DFT (PBEsol) gives tetragonal cadmium mercury selenide CdHgSe$_2$ (P$\bar{4}$m2) an average volume per atom of 28.6 A^3/atom. DFT (LDA) gives a sheet of ZrTaSe4 (+3.2% biaxial strain in its plane) a work function φ of 5.22 eV. HSE06@PBE gives trigonal hafnium orthosilicate (HfSiO$_4$) (P$\bar{3}$m1) (at 0.5 GPa) a calculated smallest direct gap of 5.450 eV. DFT (PBE) gives rhombohedral VAl$_5$ intermetallic (R$\bar{3}$c) an average volume per atom of 15.4 A^3/atom. DFT (PBE) gives trigonal indium cerium arsenide In$_2$CeAs$_2$ (P$\bar{3}$m1) a ρ$_{calc}$ of 6.419 g/cc, an average nearest-neighbor distance ⟨d$_{NN}$⟩ of 2.871 Å, a lattice parameter along the a axis of 4.893 Å and a mean distance between the indium site and the 7 closest atoms of 3.145 Å. DFT (LDA) gives TiNbAl6 (C2/m) (-1% biaxial strain in the (100) plane) a density of states N(E) averaged over approximately E$_F$ ± 0.2 eV of 0.308 states/eV per atom, an E$_{strain}$ of 3.250 meV/atom and an average in-plane stress (tensile positive) of -3.349 GPa. SevenNet-0 (machine-learned potential) gives orthorhombic ZnMgSiO$_4$ (Imma) (+2.4% uniaxial strain along [001], other dimensions held) an E$_{strain}$ of 4.571 meV/atom and a uniaxial tensile stress (negative in compression) of 5.952 GPa. MACE-MPA-0 (machine-learned potential) predicts that cubic barium lead tin oxide Ba$_2$PbSnO$_6$ (Fm$\bar{3}$m) has an E$_{form}$ of -2.07 eV per atom. DFT (PBE) gives orthorhombic CoFe intermetallic (Cmmm) a net magnetization of 2.16 μ_B/atom. In the lab, CoFe (phase not stated) shows a saturation moment per atom of 2.4 μB (293 K). MACE-MPA-0 (machine-learned potential) predicts that cubic tantalum cobalt germanide Ta$_4$Co$_7$Ge$_6$ (Im$\bar{3}$m) has an average volume per atom of 13.5 A^3/atom. DFT (r2SCAN) predicts that cubic cadmium indate (CdIn$_2$O$_4$) (Fd$\bar{3}$m) (on the lattice of ZnIn2O4) has a calculated smallest direct gap of 2.014 eV. MACE-MPA-0+D3(BJ) (machine-learned potential) predicts that rhombohedral Bi$_2$Te$_2$S (R$\bar{3}$m) has an average volume per atom of 30.9 A^3/atom. Experimentally, it has a volume of 32.29 Å³/atom (diffraction). DFT (LDA) predicts that anatase titania (-2% uniaxial strain along [001]) has a mean lateral strain ε$_{lat}$ of 0.561 %. DFT (r2SCAN) predicts that tetragonal barium tantalum iridium oxide Ba$_2$TaIrO$_6$ (P4/mmm) (+1.5% biaxial strain in the (001) plane) has an average volume per atom of 13.9 A^3/atom. DFT (PBE) gives CaNi7Cd2In4 (Ibam) an E$_{form}$ of -0.17 eV per atom. DFT (PBE) gives monoclinic gadolinium indate (GdInO$_3$) (C2/m) a mean distance between the indium site and the 4 closest atoms of 2.178 Å. MACE-MPA-0 (machine-learned potential) gives hexagonal silver iodate (AgIO$_3$) (P6$_3$) an E$_{form}$ of -0.46 eV per atom. In experiments on AgIO3 (Pca21), the formation enthalpy is -171.1 kJ/mol (298 K). DFT (PBE) predicts that a sheet of germanium(II) oxide (GeO) has an ionization potential (IP) of 5.23 eV. HSE06@PBE gives smithsonite (zinc carbonate) (R$\bar{3}$c) (+1.5% biaxial strain in the (0001) plane, other dimensions held) a calculated E$_{gap}$ of 5.74 eV. PET-OMat-S (machine-learned potential) gives tetragonal magnesia (MgO) (P4$_2$/mnm) a wavenumber of the lowest-lying optical phonon at the Brillouin zone centre (negative if imaginary) of 101.3 1/cm. DFT (PBE) predicts that tetragonal zirconium germanate (ZrGeO$_4$) (I$\bar{4}$m2) (at 6 GPa) has an electron effective mass of 0.62 m_0. DFT (PBE) predicts that cubic MnRuPtGa intermetallic (F$\bar{4}$3m) has an average volume per atom of 14.2 A^3/atom. DFT (r2SCAN) predicts that tetragonal cesium manganese phosphide CsMn$_2$P$_2$ (I4/mmm) (+1.6% biaxial strain in the (001) plane) has a density of states N(E) averaged over approximately E$_F$ ± 0.2 eV of 0.584 states/eV per atom, a spin polarisation near the Fermi level of -34.28 % and a maximum spin magnetic moment on a single atom of 2.175 Bohr magnetons. In the lab, unstrained CsMn2P2 (I4/mmm) shows an ordered moment of 2.94 μB (for Mn, 3.5 K, neutron powder diffraction). DFT (PBEsol) gives trigonal Ge$_3$Si (P3m1) (-0.75% biaxial strain in the (0001) plane) an average volume per atom of 21.9 A^3/atom.